Computed values

crystal & symmetry & case & method & volume [Å3/atom] & experimental value \\
\hline
yttrium scandium gallium nitride (Y$_{2}$Sc$_{2}$GaN$_{5}$) & R3m & - & DFT-PBEsol & 12.1 & - \\
orthorhombic perovskite BaTiO$_{3}$ & - & biaxial ε$_{∥}$ = +2.4%, (001) plane & PET-MAD-S 1.6 (machine-learned potential) & 13.5 & unstrained BaTiO3 (Amm2): volume = 12.87 Å³/atom (diffraction) \\
strontium zirconium tin oxide (Sr$_{2}$ZrSnO$_{6}$) & I4/m & - & DFT-PBE & 13.9 & - \\
lanthanum scandium oxide (La$_{3}$ScO$_{6}$) & R$\bar{3}$ & - & SevenNet-0 (machine-learned potential) & 16.7 & - \\